Simulation summary

1. ordered VSe1.5Te0.5, 2D form, -1.2% in-plane biaxial strain: DFT (PBEsol) total magnetic moment per atom 0.33 μ_B/atom
2. cubic diamond (C): PBEsol+D3 conduction-band effective mass 0.39 m₀; vs expt.: electron mass = 0.386 m_e (diamond, single crystal, conductivity, time-resolved cyclotron resonance)
3. Cd2Hg3MgSe6 (space group P3m1, No. 156): r2SCAN meta-GGA (remark: doubtful) calculated band gap E_g 0.15 eV
4. Rb2PbSnI6 (space group P4/mmm), on the lattice of Cs2PbSnI6: HSE06@PBE calculated minimum direct energy gap 1.332 eV
5. LaLuTa2O8 (space group C2), -1.2% biaxial strain in the (100) plane: HSE06@PBE calculated minimum direct energy gap 5.963 eV
6. AgCoCu2 (space group R-3m, No. 166): DFT (PBE) total magnetic moment per atom 0.40 μ_B/atom
7. BiIn (space group P4/nmm, No. 129): r2SCAN+D3(BJ) (remark: doubtful: the k-mesh, or the interpolation on it, may be too coarse) avg. Fermi velocity v_F 6.631 10⁵ m/s
8. GeO6Si2 (space group C222, No. 21), -1% (001) biaxial strain: DFT (PBE) cell volume per atom 14.8 A^3/atom
9. AlCoNiTi (space group P4mm, No. 99): DFT (PBE) density of states N(E) averaged over approximately E_F ± 0.2 eV 0.975 states/eV per atom, avg. Fermi velocity v_F 2.573 10⁵ m/s
10. Sn2Ge5Si (space group R3m), -1% biaxial strain in the (0001) plane: DFT (PBEsol) density of states N(E) averaged over approximately E_F ± 0.2 eV 0.167 states/eV per atom
11. SnTeZr (space group P4/nmm, No. 129): PBE+D3(BJ) (remark: doubtful) density of states N(E) averaged over approximately E_F ± 0.2 eV 0.242 states/eV per atom
12. W2Mo5 (space group C2/m), at 2.5 GPa: DFT (PBEsol) cell volume per atom 15.3 A^3/atom
13. As2GaIn2Sb (space group P3m1, No. 156): PET-OMAD-S (machine-learned potential) frequency of the lowest Γ-point optical mode (negative values denote imaginary frequencies) 36.35 cm^-1
14. ordered CdIn1.5Ga0.5O4 (space group R-3m, No. 166): DFT (PBE) lattice parameter a 6.525 Å, lattice constant c 15.64 Å, density 6.625 g cm⁻³, average nearest-neighbour interatomic distance 2.124 Å, shortest bond length from O to its first coordination sphere 2.069 Å, d_max from O to its first coordination shell 2.230 Å
15. Cd2SSe (space group P63mc): HSE06 hybrid DFT calculated band gap E_g 1.76 eV
16. B1 InN: DFT-LDA cell volume per atom 12.1 A^3/atom; vs expt.: InN (P63mc): volume = 15.39 Å³/atom (diffraction)
17. CoFe2Ni (space group P2/m, No. 10): DFT (PBEsol) E_f 0.04 eV per atom
18. ordered WSe0.5Te1.5 (space group P3m1, No. 156), -3% [1-100] uniaxial strain: rev-vdW-DF2 cell volume per atom 23.7 A^3/atom
19. BrMoN (space group P-6m2, No. 187): rVV10 density 6.741 g cm⁻³, average nearest-neighbour interatomic distance 2.386 Å, lattice parameter a 3.106 Å, lattice constant c 11.19 Å, average distance from the N site to its 3 nearest neighbors 2.113 Å
20. LaBi2TiO6 (space group R3): DFT (PBEsol) (remark: doubtful: it includes the strain energy of another functional's geometry) E_f -2.09 eV per atom
21. Bi2O2Se (space group I4/mmm, No. 139): PBE+D3(BJ) (remark: without LO-TO splitting) highest phonon wavenumber at q = 0 (without LO–TO splitting) 434 cm^-1
22. ordered InTe0.125S0.125Se0.75 (space group Cm, No. 8), +1.6% (100) biaxial strain: PBE+D3(BJ) E_strained − E_unstrained 3.254 meV/atom, average of the two in-plane principal stresses (tension taken as positive) 1.067 GPa
23. TiTaSiGe (space group Pmmm), -1% biaxial strain in the (001) plane: r2SCAN meta-GGA d_max from Ta to its first coordination shell 2.960 Å, strain component in the direction normal to (001) 0.955 %
24. h-BN (space group P63/mmc), -1.2% biaxial strain in the (0001) plane: vdW-DF-cx E_strained − E_unstrained 9.401 meV/atom, average of the two in-plane principal stresses (tension taken as positive) -14.91 GPa
25. Mg2O4SnZn (space group I4mm, No. 107): DFT (PBE) calculated minimum direct energy gap 2.319 eV
26. Ni3Ag3Bi2 (space group Pm): DFT (PBEsol) calculated band gap E_g 0.00 eV
27. AuLa4LiO8 (space group Cmmm, No. 65): DFT (PBE) conduction-band effective mass 1.27 m₀
28. chalcopyrite AgInSe2 (space group I-42d): GLLB-SC calculated band gap E_g 0.62 eV; vs expt.: band gap = 1.24 eV (chalcopyrite, direct)
29. Ir2LuSi2 (space group I4/mmm, No. 139), keeping the LaIr2Si2 lattice: DFT (PBE) density of states N(E) averaged over approximately E_F ± 0.2 eV 0.320 states/eV per atom
30. AuLi2Sn (space group F-43m, No. 216), keeping the Li2AuGe lattice: PET-MAD-S 1.6 (machine-learned potential) (remark: without LO-TO splitting) highest phonon wavenumber at q = 0 (without LO–TO splitting) 415 cm^-1
31. C11b CuHf2: vdW-DF-C09 frequency of the lowest Γ-point optical mode (negative values denote imaginary frequencies) 127.8 cm^-1
32. AlIrRuTi (space group P4mm, No. 99), -1% [110] uniaxial strain: PET-OMat-S (machine-learned potential) E_strained − E_unstrained 1.379 meV/atom, axial stress under uniaxial loading (tensile positive) -3.121 GPa